Computed values

1. orthorhombic CsYCdSe₃ [Cmcm], -1% biaxial strain parallel to (010): AM05 calculated energy band gap 2.22 eV [experiment: CsYCdSe3 (Cmcm): optical gap 2.54 eV (for light along the 11.1 Å axis, at an unstated temperature, by optical absorption, on a single crystal)]
2. rhombohedral InSbSe₂Te [R3m], -1% biaxial strain parallel to (0001): HSE06@PBE (remark: doubtful: the step to a band edge, which was taken from another method's bands, may not hold here) calculated energy band gap 0.32 eV
3. cubic ZnFe₂Se₄ [Fd3̄m], spin-polarized, FM: DFT (PBEsol) calculated energy band gap 0.00 eV
4. hexagonal TaTiS₂Se₂ [P6̄m2]: PBE+D3(BJ) calculated energy band gap 0.00 eV
5. hexagonal ScN [P6₃mc], in the GaN lattice: hybrid DFT (HSE06) calculated energy band gap 4.15 eV [experiment: unstrained ScN (rock salt, Fm-3m): band gap 1.2 eV (ARPES)]
6. monoclinic Li₂TiO₃ [C2/m], C2/m-ordered, unlike-pair fraction 39%: RPBE calculated energy band gap 0.00 eV
7. W₂Se₃S, two-dimensional (2D) nanosheet, ε_biax = -1% in plane: GFN1-xTB (tight binding) calculated energy band gap 2.15 eV
8. rhombohedral CdZnTe₂ [R3m]: DFT (PBEsol) calculated energy band gap 0.72 eV
9. monoclinic Sn₂CSi₅ [Pm]: optB86b-vdW calculated energy band gap 0.00 eV
10. trigonal SnPt₃SSe₇ [P3m1], +2.4% biaxial strain parallel to (0001): rev-vdW-DF2 calculated energy band gap 0.00 eV
11. hexagonal La₂O₃: HSE06@PBE calculated energy band gap 5.74 eV [experiment: band gap 5.5 eV (optical edge)]
12. monoclinic GeSi₂O₆ [C2], +2.4% strain along the [001] axis, no transverse cell relaxation: GLLB-SC calculated energy band gap 8.06 eV
13. rhombohedral CdZn₂S₃ [R3], -2% biaxial strain parallel to (0001): HSE06@PBE calculated energy band gap 2.59 eV
14. monoclinic MgZnSi₂N₄ [P2₁]: DFT (PBE) calculated energy band gap 3.51 eV
15. In6TeSe3S2, sheet: HSE06@PBE calculated energy band gap 2.42 eV
16. tetragonal LaMnZn₂ [P4/mmm]: DFT (PBEsol) calculated energy band gap 0.00 eV
17. monoclinic W₃Mo₅N₈ [Pm]: DFT-LDA calculated energy band gap 0.00 eV
18. orthorhombic K₂GeAs₂ [Ibam], (001) plane strained biaxially by +3%, remaining dimensions unchanged: HSE06@PBE calculated energy band gap 1.50 eV
19. Ga3AlP3As [R3m], -4.5% biaxial strain in the (11-20) plane: mBJ calculated energy band gap 1.22 eV
20. trigonal Mg₂STe [P3m1]: hybrid DFT (HSE06) calculated energy band gap 2.32 eV
21. HfGeO4 [Cmmm], +3.6% shear strain between [001] and [100]: DFT (r2SCAN) calculated energy band gap 2.25 eV
22. orthorhombic Al₂B₃N₄P [Imm2], +3.38% shear deformation between [001] and [100]: PW91 calculated energy band gap 1.00 eV
23. orthorhombic SnGeO₄ [Pmn2₁]: HSE06@PBE calculated energy band gap 2.37 eV
24. cubic Ga₃AlN₄ [P4̄3m]: PBE+SOC calculated energy band gap 2.23 eV [experiment: Al0.25Ga0.75N (alloy, amorphous): optical gap 4.1 eV (film, from transmission cutoff near 300 nm, UV-visible transmission)]
25. tetragonal TaO₂F [P4₂/mmc], -2.4% biaxial strain parallel to (100): DFT (PBE) calculated energy band gap 2.24 eV [experiment: unstrained TaO2F (perovskite-type with empty A site, Pm-3m): band gap 4.1 eV (powder, diffuse reflectance)]
26. Mo2SSe3 [P3m1]: DFT (PBEsol) calculated energy band gap 0.76 eV
27. hexagonal Ca₅ZnO₆ [P6̄m2], +1.5% biaxial strain parallel to (0001): PBE+D3 calculated energy band gap 2.29 eV
28. tetragonal K₄HBr₃ [P4/mmm]: PBE+D3 calculated energy band gap 3.52 eV
29. orthorhombic HfZrTi₂N₄ [Cmmm]: DFT (PBEsol) calculated energy band gap 0.00 eV
30. trigonal NaAsSeTe [P3m1], in the NaSbSeTe lattice: DFT (PBE) (remark: doubtful: it relaxed to a cell whose proportions differ from the given one's by over 8%) calculated energy band gap 0.53 eV
31. alpha-Si3N4 [P31c], -0.8% biaxial strain in the (10-10) plane: DFT (PBE) calculated energy band gap 4.58 eV [experiment: unstrained Si3N4 (P31c): optical gap 5.6 eV (powder, diffuse reflectance edge)]
32. monoclinic MgAl [P2/m], uniaxial strain ∥ [001]: +1%: DFT (PBE) calculated energy band gap 0.00 eV [experiment: unstrained MgAl (phase not stated): band gap 0 eV (metallic, no gap)]